Computed values

Ag2Bi2Na3Rb in Pm; HSE06; computed minimum direct energy gap: 0.86 eV; computed E_gap with SO coupling: 0.39 eV; computed minimum direct band gap with spin-orbit coupling: 0.39 eV
LiAlS3O6Cl4 in Pnma; HSE06; computed minimum direct energy gap: 4.09 eV; computed E_gap with SO coupling: 4.08 eV
Na2SrCeTe4 in P2/m; HSE06; computed minimum direct energy gap: 1.38 eV; computed E_gap with SO coupling: 0.80 eV; computed minimum direct band gap with spin-orbit coupling: 1.12 eV
Cl2IrP in P3m1; HSE06; computed minimum direct energy gap: 3.74 eV; computed E_gap with SO coupling: 3.09 eV; computed minimum direct band gap with spin-orbit coupling: 3.30 eV
Br2Cl4HfRb2 in I4/mmm; HSE06; computed minimum direct energy gap: 4.80 eV; computed E_gap with SO coupling: 4.61 eV; computed minimum direct band gap with spin-orbit coupling: 4.61 eV
Bi2HfNiO6 in P21/c; HSE06; computed minimum direct energy gap: 3.90 eV; computed E_gap with SO coupling: 3.32 eV
dizinc titanate (Zn2TiO4) in C2/m; r2SCAN; computed minimum direct energy gap: 2.74 eV [measured: Zn2TiO4 (cubic inverse spinel, Fd-3m): optical gap = 3.44 eV (direct Tauc plot, phase assigned within multiphase powder, diffuse reflectance Tauc plot)]
AlNi2SbZr2 in I-42d; HSE06; computed minimum direct energy gap: 0.75 eV; computed E_gap with SO coupling: 0.70 eV; computed minimum direct band gap with spin-orbit coupling: 0.75 eV
Ni3O4 in Cmmm; HSE06; computed minimum direct energy gap: 2.40 eV
F6Tl3W in C2/m; HSE06; computed minimum direct energy gap: 1.46 eV
Bi2Ca3Li3Sb in P-62m; HSE06; computed minimum direct energy gap: 1.40 eV; computed E_gap with SO coupling: 0.95 eV; computed minimum direct band gap with spin-orbit coupling: 0.95 eV
CrNb3Se6 in P1; r2SCAN; computed minimum direct energy gap: 0.14 eV
zirconium titanate (ZrTiO4) in P2/c; GW (G0W0@r²SCAN); computed minimum direct energy gap: 5.30 eV; Z(VBM): 0.75; quasiparticle weight at the conduction band minimum: 0.75; computed E_gap with SO coupling: 4.96 eV; computed minimum direct band gap with spin-orbit coupling: 5.30 eV [measured: ZrTiO4 (alloy, Pbcn): band gap = 3.65 eV (diffuse reflectance at room temperature)]
CoCr2MnO6 in R3; r²SCAN+U; computed minimum direct energy gap: 1.57 eV
AgO8ScSe2 in C2/m; HSE06; computed minimum direct energy gap: 4.21 eV; computed E_gap with SO coupling: 3.92 eV
uranyl dihydroxide (UO2(OH)2) in Cmce; HSE06; computed minimum direct energy gap: 3.91 eV; computed E_gap with SO coupling: 3.63 eV; computed minimum direct band gap with spin-orbit coupling: 3.63 eV
AlF8KSn2 in P-1; HSE06; computed minimum direct energy gap: 5.20 eV; computed E_gap with SO coupling: 4.98 eV; computed minimum direct band gap with spin-orbit coupling: 5.18 eV
Cs2Al2O3F2 in C2/m; HSE06; computed minimum direct energy gap: 6.00 eV; computed E_gap with SO coupling: 6.00 eV
C12H34B12N4 in P-1; HSE06; computed minimum direct energy gap: 5.84 eV; computed E_gap with SO coupling: 5.80 eV
H3Mn2Mo2NaO10 in C2/m; HSE06; computed minimum direct energy gap: 3.49 eV
P3Rb2 in Fddd; r²SCAN+rVV10; computed minimum direct energy gap: 1.31 eV
calcium selenate (CaSeO4) in Cmcm; HSE06; computed minimum direct energy gap: 6.36 eV; computed E_gap with SO coupling: 5.93 eV
InPaS5Tl2 in Cmc21; r²SCAN+rVV10; computed minimum direct energy gap: 0.88 eV; computed E_gap with SO coupling: 0.61 eV
Br6H2Pu in C2/c; HSE06; computed minimum direct energy gap: 1.62 eV